Simulation summary

Task: estimate the r²SCAN+rVV10 result for orthorhombic Cs2HgTaBr6 (space group Pmmn, #59).
Answer: volume 41 Å3/atom

Q: What does r²SCAN+rVV10 give for triclinic C9H6AuClN3PS3 (space group P-1, #2)?
A: The convex hull distance ΔE_hull is 363 meV/atom, the E_coh is 4.75 eV atom⁻¹, the crystallographic density Dx is 2.61 g/cc and the formation energy with SOC is 0.072 eV atom⁻¹.

Q: What does r²SCAN+U+rVV10 give for monoclinic (NH4)2Mn3(P2O7)2·2H2O (space group P21/c, #14)?
A: The absolute difference between majority- and minority-spin VBM energies is 0.09 eV and the opposite-spin conduction band edge above the CBM is 0.10 eV.

Q: What does r²SCAN give for trigonal Sc2Pd4GaAl (space group P-3m1, #164)?
A: The lightness (L*) is 68, the CIE a* is 9, the CIE 1976 b* coordinate is -8 and the C*ab is 12.

Task: estimate the r²SCAN+U shifted to the HSE06 gap result for rhombohedral Li3NiFe3O8 (space group R-3m, #166).
Answer: ordinary-ray index of refraction at a wavelength of 589 nm 2.47 and refractive index at 589 nm for light polarized along c 2.17

Q: What does r²SCAN give for YPt2Al3 (space group P6/mmm)?
A: The imaginary part of the interband dielectric function at 0.5 eV is 98, the imaginary part of the interband dielectric function at 0.75 eV is 57, the imaginary part of the interband dielectric function at 1 eV is 32, the imaginary part of the interband dielectric function at 1.25 eV is 26, the imaginary part of the interband dielectric function at 1.5 eV is 20 and the imaginary part of the interband dielectric function at 2 eV is 12.

Q: What does r²SCAN+rVV10 give for monoclinic CdZnTeSe (space group Cc, #9)?
A: The hole effective mass at 11° from the normal to the bc plane is 0.24 m_e, the hole effective mass along the b axis is 0.78 m_e and the hole effective mass at 11° from the c axis is 1.5 m_e.

Task: estimate the r²SCAN result for monoclinic Au5Zn2Ga2 (space group C2/m, #12).
Answer: mean atoms-in-molecules (AIM) basin volume for Au 21.7 Å^3, mean atoms-in-molecules (AIM) basin volume for Zn 13.5 Å^3 and mean atoms-in-molecules (AIM) basin volume for Ga 13.7 Å^3

Task: estimate the r²SCAN+rVV10 shifted to the HSE06 gap result for monoclinic Tl3UBr2Cl6 (space group C2/m, #12).
Answer: calculated excess of the optical onset over the energy gap 0.15 eV, lowest photon energy with direct absorption coefficient α_dir ≥ 10 μm⁻¹ 1.84 eV, direct absorption coefficient at 589 nm 10 per μm and η_max of an ideal 0.5 μm thick solar cell (direct transitions only) 26.9 %

Experiment gives WMoSe2S2 (alloy, P63/mmc) an optical gap of 1.74 eV (nanostructure, UV-Vis absorbance).
Q: What does HSE06 give for trigonal WMoSe2S2 (space group P3m1, #156)?
A: The calculated minimum direct band gap is 0.91 eV, the calculated band gap in the presence of spin-orbit coupling is 0.61 eV and the calculated SOC-corrected minimum direct gap is 0.61 eV.

Q: What does r²SCAN give for orthorhombic Ca3Pd (space group Pnma, #62)?
A: The number of electrons in occupied 4d states per Pd atom is 9.7 and the centroid of the occupied Pd 4d PDOS (EF = 0) is -2.97 eV.

Q: What does HSE06 give for CdZnSn2Sb4 (space group I-4)?
A: The calculated bandgap energy is 0.4 eV.

Task: estimate the r²SCAN result for orthorhombic CuPdSnS4 (space group Imma, #74).
Answer: Cu 3d contribution to N(EF) in states per eV per Cu atom 0.11, Pd 4d contribution to N(EF) in states per eV per Pd atom 0.58, Sn 5s contribution to N(EF) in states per eV per Sn atom 0.012, Sn 5p contribution to N(EF) in states per eV per Sn atom 0.028 and S 3p contribution to N(EF) in states per eV per S atom 0.24

Q: What does HSE06 give for rhombohedral Cs4HgAs2 (space group R-3m, #166)?
A: The calculated minimum direct band gap is 1.62 eV, the calculated band gap in the presence of spin-orbit coupling is 1.30 eV and the calculated SOC-corrected minimum direct gap is 1.53 eV.

Q: What does r²SCAN give for orthorhombic Ba2PtZn3 (space group Fmmm, #69)?
A: The N(EF) including spin-orbit coupling is 0.60 per eV per atom.

Q: What does r²SCAN give for orthorhombic CuZn2 (space group Cmcm, #63)?
A: The Cu 3d contribution to N(EF) in states per eV per Cu atom is 0.069 and the Zn 3d contribution to N(EF) in states per eV per Zn atom is 0.007.